First-principles data

## Cr₆PdGa₄ [#123]
r²SCAN results
density: 7.22 g/cm³
energy above competing phases: 50 meV/atom
cohesive energy: 3.45 eV/atom
states at Fermi level: 0.42 per eV per atom

## Cr₂GeO₅ [#14]
r²SCAN+U results
largest atomic moment: 2.43 μB
magnetisation: 0.00 T
lead of parallel spins over the best other order: -30 meV per magnetic atom

## Sr2Y2CP2 [P4/nmm]
r²SCAN results
remark: the magnetic order is undecided
largest atomic moment: 0.03 μB
size of the spin polarisation at Fermi level: 32 %

## Ca₂CuSe₃ [#129]
r²SCAN results
net magnetic moment: 0.0 μB per atom

## U₃N₅ [#2]
r²SCAN results
remark: the magnetic order is undecided
net magnetic moment: 0.4 μB per atom

## PtCdIn2 [Cmcm], (010) surface
r²SCAN results
work function: 4.0 eV

## BaHgSnTe₄ [#43], (010) facet
r²SCAN+rVV10 results
surface energy: 0.5 J/m²

## Nb₂MoO₇ [#14]
r²SCAN+rVV10 results
formation energy: -2.7 eV per atom

## SrMoSiO₆ [#2]
r²SCAN results
net magnetic moment: 0.0 μB per atom

## CuSiO₃ [#51], start: r²SCAN
G0W0@r²SCAN results
band gap by G0W0 from r2SCAN: 4.80 eV
least direct gap within one spin by G0W0 from r2SCAN: 5.12 eV
splitting of the conduction edge between the spins by G0W0 from r2SCAN: 0.00 eV
splitting of the valence edge between the spins by G0W0 from r2SCAN: 0.00 eV
measured: CuSiO3 (dehydrated dioptase, R-3): band gap = 3.52 eV (powder, 300 K, UV-VIS reflectance)

## AuVSe₃ [#63]
r²SCAN+rVV10 results
formation energy: -0.4 eV per atom

## V₃Te [#223]
r²SCAN results
formation energy: -0.2 eV per atom

## CsInSiO₄ [#20]
r²SCANh results
calculated least direct gap: 4.36 eV
density: 4.37 g/cm³

## Na₂CoRh₄B₄ [#69]
r²SCAN results
density: 6.63 g/cm³
cohesive energy: 5.11 eV/atom
states at Fermi level: 0.445 per eV per atom

## InSi₆ [#164]
r²SCAN results
net magnetic moment: 0.0 μB per atom

## Ag26W7O34 [P2]
HSE06 results
formation energy: -0.9 eV per atom

## Ca3Ru [R-3m]
r²SCAN results
remark: the magnetic order is undecided
largest atomic moment: 0.08 μB
magnetisation: 0.02 T
size of the spin polarisation at Fermi level: 8 %

## LaF3 [Fm-3m]
r²SCAN results
volume: 12 Å³ per atom
measured: LaF3 (P-3c1): volume = 13.74 Å³/atom (diffraction)

## NaLi₃Sr₂S₄ [#156]
r²SCAN+rVV10 results
volume: 21 Å³ per atom

## Cd₃IrO₆ [#148], transition: Curie
HSE06 fit to orders, Monte Carlo results
Curie temperature by the fit to orders in HSE06: 95 K

## Sc₂Co₃Ru [#166], double counting: fixed, bands: r2scan, kelvin: 600
r²SCAN+DMFT at 600 K with a fixed double counting, paramagnetic results
paramagnet's gap by DMFT: 0.0 eV
mass enhancement by DMFT: 1.44
electronic heat capacity coefficient γ by DMFT, per formula unit: 24.7 mJ/(mol K²)
paramagnet's largest lasting local moment along one axis by DMFT: 0.29 μB
largest instantaneous local moment along one axis by DMFT: 1.47 μB

## MgSi₃ [#11]
r²SCAN results
density: 2.21 g/cm³
energy above competing phases: 59 meV/atom
cohesive energy: 3.95 eV/atom
states at Fermi level: 0.04 per eV per atom

## W₂MoO₇ [#13]
r²SCAN+U+rVV10 results
largest atomic moment: 1.58 μB
magnetisation: 0.00 T
lead of parallel spins over the best other order: -107 meV per magnetic atom

## Cu₂Hg₂SnSe₅ [#4]
r²SCAN+rVV10 results
density: 6.87 g/cm³
energy above competing phases: 22 meV/atom
cohesive energy: 2.96 eV/atom
states at Fermi level: 0.01 per eV per atom

## TmMnC [#131]
r²SCAN results
density: 8.29 g/cm³
energy above competing phases: -3 meV/atom
states at Fermi level: 0.25 per eV per atom

## In₃AsS₆ [#15]
r²SCAN+rVV10 results
formation energy: -0.6 eV per atom

## Ag2ScCl7 [P-1]
r²SCAN+rVV10 results
density: 3.49 g/cm³
energy above competing phases: 28 meV/atom
cohesive energy: 3.30 eV/atom

## Fe₄S₃ [#33]
r²SCAN+rVV10 results
calculated least direct gap: 0.48 eV

## CrRuAl₃ [#65]
r²SCAN results
volume: 14 Å³ per atom

## BeAlB [F-43m]
r²SCAN results
volume: 10 Å³ per atom

## AlMoO₃ [#148]
r²SCAN+U results
density: 5.59 g/cm³
energy above competing phases: 20 meV/atom

## NiIn2Sb3 [P3]
r²SCAN+rVV10 results
formation energy: -0.2 eV per atom